Calculated properties

With PET-OMAD-S (machine-learned potential), we obtain for trigonal Ca2 Mg1 S3 (P-3m1) a heat of formation of -1.96 eV per atom.
With SevenNet-l3i5 (machine-learned potential), we obtain for cubic Co4 Fe1 Ni3 (Im-3m) a heat of formation of 0.11 eV per atom.
Calculations on MoFeCoPb (F-43m) with DFT-LDA yield a heat of formation of 0.45 eV per atom.
With DFT (r2SCAN), we obtain for tetragonal B1 Co2 La1 Sn2 (P4/mmm) a heat of formation of -0.26 eV per atom.
Calculations on orthorhombic Mn1 Sb1 Sn1 Sr1 (Cmcm) with DFT (PBEsol) yield a heat of formation of -0.32 eV per atom.
With PBEsol+D3, we obtain for trigonal Cd5 Pb1 Se4 Te2 (P3m1) (remark: doubtful: it includes the strain energy of another functional's geometry) a heat of formation of -0.38 eV per atom.
Calculations on Rb2AsOF5 (I4mm) with SevenNet-0+D3(BJ) (machine-learned potential) yield a heat of formation of -2.38 eV per atom.
Calculations on trigonal Mo3 Se2 Te4 (P3m1) with r2SCAN+rVV10 yield a heat of formation of -0.42 eV per atom.
Calculations on monoclinic Cu8 Ni1 Rh1 (P2/m) with DFT (PBEsol) yield a heat of formation of 0.01 eV per atom.
Calculations on orthorhombic Al1 N2 V1 Zr2 (Imm2) with DFT (PBEsol) yield a heat of formation of -0.89 eV per atom.
Calculations on Ag4ICl3 (Pm-3m) with DFT (r2SCAN) yield a heat of formation of -0.54 eV per atom.
Calculations on monoclinic As3 Bi1 Cd2 Ge2 (C2) with r2SCAN+rVV10 yield a heat of formation of -0.03 eV per atom.
Calculations on monoclinic Ga1 In1 N4 Sc2 (P2/m) with N12 yield a heat of formation of -0.71 eV per atom.
With DFT-LDA, we obtain for MgScIrCu (F-43m) a heat of formation of -0.48 eV per atom.
With hybrid DFT (HSE06), we obtain for orthorhombic Pb4 S4 Te1 Zn1 (Imm2) a heat of formation of -0.38 eV per atom.
With HSE06+D3(BJ), we obtain for triclinic S3 Se3 Te2 W4 (P1) a heat of formation of -0.62 eV per atom.
In experiments on Sr2PbO4 (Pbam), the formation enthalpy is -1565 kJ/mol, or -2.317 eV/atom (powder, 298.15 K, isoperibol solution calorimetry in 6M HCl). Calculations on Sr2PbO4 (P21/m) with MS-B86bl yield a heat of formation of -1.80 eV per atom.
Calculations on kagome-staircase Ni3V2O8 with DFT (PBEsol) yield a heat of formation of -1.63 eV per atom.
With DFT-LDA, we obtain for NiAs-type IrSn (P63/mmc) a heat of formation of -0.23 eV per atom.
With DFT (r2SCAN), we obtain for Th3P4-type Hf3N4 a heat of formation of -1.79 eV per atom.
With PET-OMAD-S+D3(BJ) (machine-learned potential), we obtain for Sn2HfS2Se4 (P3m1) a heat of formation of -0.77 eV per atom.
With hybrid DFT (HSE06), we obtain for orthorhombic Mo2 Pt1 Ta1 (Ama2) (remark: doubtful: it includes the strain energy of another functional's geometry) a heat of formation of -0.26 eV per atom.
With DFT (PBEsol), we obtain for orthorhombic Al1 As1 Ga4 P4 (Imm2) a heat of formation of -0.42 eV per atom.
With OFR2, we obtain for Mg2SnGe2O8 (C2/m) a heat of formation of -2.02 eV per atom.